DFT results

Ru3V2 (space group I4/mmm)
functional: HSE06
mean atomic volume: 13.4 A^3/atom

chalcopyrite AgGaS2, -1.5% axial strain in the [001] direction
functional: r²SCAN
mean atomic volume: 21.4 A^3/atom
lab value: unstrained AgGaS2 (I-42d): volume 21.15 Å³/atom (diffraction)